Q: What does PBEsol give for Li3N (P6/mmm) (-1% biaxial strain in the (0001) plane)?
A: The calculated band gap E_g is 1.1 eV.
Experimentally, unstrained Li3N (P6/mmm) has a band gap of 2.2 eV (300 K).

Q: What does revPBE give for W4Mo3N7 (P3m1)?
A: The DOS within ~0.4 eV of E_F is 0.548 states/eV per atom.

Task: estimate the PBEsol result for PrFe2Ge2 (praseodymium iron germanide) (I4/mmm).
Answer: length of lattice vector a 4.032 Å, length of lattice vector c 9.757 Å, mass per unit volume 8.330 g/cc, average nearest-neighbor distance 2.477 Å, minimum first-shell distance around Fe 2.312 Å and longest Fe–X distance (X = first-shell neighbor) 2.312 Å
Measurements on PrFe2Ge2 (I4/mmm) find a = 4.055, c = 10.524 Å (ThCr2Si2 type, powder, X-ray diffraction).

Task: estimate the MACE-MPA-0 (machine-learned potential) result for HCdOF (P63mc).
Answer: mean atomic volume 13 Å^3/atom

Q: What does PBE give for TaNb3As2P2 (Cm) (-0.8% uniaxial strain along [010])?
A: The length of lattice vector a is 12.10 Å, the b is 3.376 Å, the length of lattice vector c is 6.847 Å, the mass per unit volume is 8.303 g/cc, the average nearest-neighbor distance is 2.559 Å and the minimum first-shell distance around As is 2.611 Å.

Q: What does CHGNet 0.3.0 (machine-learned potential) give for BiSbS3 (C2) (biaxial ε_∥ = +2.4%, (100) plane) (remark: doubtful: it relaxed to a cell whose proportions differ from the given one's by over 8%)?
A: The mean atomic volume is 27 Å^3/atom.

Task: estimate the PBE result for vanadium dioxide(R).
Answer: mean atomic volume 10 Å^3/atom
Experiment gives VO2 (P42/mnm) a volume of 9.77 Å³/atom (diffraction).

Q: What does SevenNet-l3i5 (machine-learned potential) give for Ca3TiCAs2 (P-6m2) (under 1 GPa) (remark: not the ground state)?
A: The mean atomic volume is 22 Å^3/atom.

Task: estimate the PBE+D3(BJ) result for TiSn2S3Se3 (P3m1) (+0.8% biaxial strain in the (0001) plane) (remark: doubtful: the gap is so narrow that the bands may be inverted).
Answer: hole conductivity effective mass (directional harmonic mean) 0.711 mₑ

Task: estimate the PBE result for In2GaAs3 (indium gallium arsenide) (P3m1) (P3m1 ordered phase, 17% dissimilar pairs).
Answer: mass per unit volume 5.235 g/cc, average nearest-neighbor distance 2.593 Å, length of lattice vector a 4.263 Å and length of lattice vector c 21.12 Å

Q: What does PBEsol give for rutile titanium dioxide (uniaxial strain ∥ [001]: +3%, transverse dimensions constant)?
A: The lowest q = 0 optical phonon frequency ν_opt (minus sign if imaginary) is -147.0 cm⁻¹, the mean electronic dielectric constant ε_∞ is 8.184 and the direction-averaged n(0) is 2.861.
In experiments on unstrained TiO2 (rutile, P42/mnm), the electronic permittivity is 7.37 (weighted mean over directions) and the refractive index is 2.616 (at 589 nm, lower of two principal indices).

Q: What does PBE give for ordered Sr0.5Ca0.5 (R-3m) (remark: doubtful: it includes the strain energy of another functional's geometry)?
A: The enthalpy of formation is 0.0 eV atom⁻¹.

Task: estimate the optB88-vdW result for Fe5Cu4Pt intermetallic (P4/mmm).
Answer: DOS within ~0.2 eV of E_F 0.770 states/eV per atom, spin polarisation of the electronic states near the Fermi level -59.57 % and maximum spin magnetic moment on a single atom 2.587 μ_B

Q: What does PBE give for cubic perovskite lead titanate?
A: The calculated band gap E_g is 1.7 eV.

Task: estimate the MACE-MPA-0 (machine-learned potential) result for AlCu (P4/mmm) (remark: without LO-TO splitting).
Answer: highest-frequency Γ mode without LO–TO splitting 241 cm⁻¹

Q: What does revTPSS give for fcc copper (uniaxial strain ∥ [111]: +2.4%, transverse dimensions constant)?
A: The DOS within ~0.2 eV of E_F is 0.298 states/eV per atom, the mean carrier speed at the Fermi energy is 10.96 10⁵ m/s, the E_strained − E_unstrained is 4.687 meV atom⁻¹ and the uniaxial stress (+ tensile, − compressive) is 6.523 GPa.

Q: What does PW91 give for ordered PbHf0.5Ti0.5O3 (I4/m) (biaxial ε_∥ = -0.75%, (001) plane)?
A: The calculated direct gap E_g,dir is 2.361 eV.

Q: What does PBE give for alpha-quartz GeO2 (P3221) (+0.75% biaxial strain in the (11-20) plane)?
A: The lattice strain Δd/d_0 of the (11-20) planes is -0.561 %.

Task: estimate the PBEsol result for TiMo2C3 (titanium molybdenum carbide) (P-6m2).
Answer: DOS within ~0.4 eV of E_F 0.455 states/eV per atom

Q: What does r2SCAN+rVV10 give for ordered GeS0.25Se0.75 (Pm)?
A: The hole conductivity effective mass (directional harmonic mean) is 1.176 mₑ.

Q: What does PBE+U give for Fe3AsO7 (R3m) (collinear AFM, moments changing sign from one (0001) plane to the next) (remark: doubtful: it includes the strain energy of another functional's geometry)?
A: The E − E_FM (reference started ferromagnetic) is -146.2 meV per Fe atom.

Q: What does PBEsol give for NiSbSe4 (P2/m) (biaxial ε_∥ = +2.25%, (001) plane)?
A: The length of lattice vector a is 5.248 Å, the b is 3.807 Å, the length of lattice vector c is 6.387 Å, the mass per unit volume is 6.458 g/cc, the average nearest-neighbor distance is 2.494 Å and the minimum first-shell distance around Ni is 2.440 Å.

Task: estimate the LDA result for Fe2CoNi intermetallic (P4/mmm) (uniaxial strain ∥ [100]: -0.75%).
Answer: electronic DOS g(E_F) 1.268 states/eV per atom, mean carrier speed at the Fermi energy 2.749 10⁵ m/s, spin polarisation of the electronic states near the Fermi level -17.80 % and maximum spin magnetic moment on a single atom 2.437 μ_B

Task: estimate the r²SCAN result for PdMoSe4 (palladium molybdenum selenide) (P2/m).
Answer: calculated band gap E_g 0.0 eV